formula  symmetry  case  functional  remark  work function Φ [eV]  measured
orthorhombic NpAl₄ (100) surface  Imma  t_film = 4.4 Å  PBEsol+SOC  not the ground state  3.74  -
monoclinic Y₆C₂NTe₃ (010) surface  C2/m  t_film = 16.9 Å  r2SCAN+SOC  -  3.11  -
trigonal CaScCu₂Ge₂ (112̄0) surface  P3̄m1  t_film = 6.3 Å  HSE03  -  4.19  -
2H-TaS2  P63/mmc  sheet, 2 layers  rev-vdW-DF2  -  6.15  TaS2 (P63/mmc): work function 5.6 eV
orthorhombic Ca₃Ir₂Zn₃ (001) surface  Cmcm  t_film = 22.2 Å  r2SCAN+SOC  -  3.85  -
orthorhombic RbKAu₂ (010) surface  Amm2  t_film = 14.1 Å  LDA  doubtful  2.81  -
monoclinic Ta₆Nb (100) surface  C2/m  t_film = 15.4 Å  r2SCAN  -  4.10  -
heazlewoodite-type Ni₃Se₂ (0001) surface  -  t_film = 9.5 Å  r2SCAN  -  5.26  -
orthorhombic RhPt₅ (100) surface  Cmmm  t_film = 7.8 Å  PBEsol  -  5.64  -
trigonal BaCaZn₂Ge₂ (112̄0) surface  P3̄m1  t_film = 6.5 Å  PBEsol  -  3.69  -
hexagonal Mg₂RuIn (0001) surface  P6₃/mmc  t_film = 8.3 Å  rMS-RPBEl  doubtful  3.23  -
tetragonal Hf₄MoPd₃ (110) surface  P4/mmm  t_film = 11.5 Å  SOGGA  -  4.04  -
trigonal PdAu₃Sn₆ (112̄0) surface  P3m1  t_film = 4.5 Å  HSE06  -  4.46  -
tetragonal NbFe₄Pt₅ (110) surface  P4/mmm  t_film = 7.7 Å  r2SCAN  -  4.78  -
monoclinic Ba₆O₅F (010) surface  C2/m  t_film = 17.4 Å  PBEsol  -  2.31  -
4H-Ag (112̄0) surface  P6₃/mmc  t_film = 4.3 Å  r2SCAN+D3(BJ)  -  4.26  Ag (phase not stated): work function 4.3 eV (vacuum work function)
trigonal MoMnGaC (112̄0) surface  P3̄m1  t_film = 7.4 Å  r2SCAN  -  4.07  -
CaScAu₄  -  (110) film, approx. thickness 10 Å, Cu instead of the outermost Au  r2SCAN  -  3.22  -
Ti4CuGa5  P4/m  (110) surface, 13.1 Å film  r2SCAN+D3(BJ)-ATM  -  3.61  -
tetragonal CaZr₄Zn₅ (101) surface  P4/mmm  t_film = 9.9 Å  GAM  -  3.49  -
tetragonal TiTaMoAl (110) surface  P4mm  t_film = 6.9 Å  r2SCAN+SOC  -  4.73  -
Ti5TaCo6  Cmmm  (010) surface, 18.8 Å film  r2SCAN  doubtful  4.17  -
tetragonal IrNi₄Zn₅ (110) surface  P4/mmm  t_film = 4.1 Å  r2SCAN  -  4.56  -
tetragonal V₈Mo (100) surface  I4/mmm  t_film = 17.9 Å  LDA  -  4.03  -
tetragonal Ba₂SrGa (110) surface  P4/mmm  t_film = 11.6 Å  r2SCAN  -  2.51  -
Zr₂PtGe  -  (010) film, ~8 Å thick, indexed on the ordered crystal's axes  HISS  -  3.86  -
tetragonal Ti₅NiGa₄ (110) surface  P4/mmm  t_film = 3.9 Å  r2SCAN  -  3.89  -
NiAu  P4/nmm  (110) surface, 8.0 Å film  PBEsol  -  5.19  -
PtV₂S₆  -  Ti-on-vanadium substitution in a sheet, 1/6 substitution  HSE06  doubtful  5.98  -
trigonal YSc₂S₃ (112̄0) surface  P3̄m1  t_film = 5.6 Å  r2SCAN  -  2.63  -
rhombohedral Ti₄TaRu₃Cu₂ (112̄0) surface  R3m  t_film = 6.5 Å  PBEsol  -  4.41  -
hexagonal Ti₃Ni₃GeSi₂ (101̄0) surface  P6̄2m  t_film = 5.3 Å  HSEsol  -  3.54  -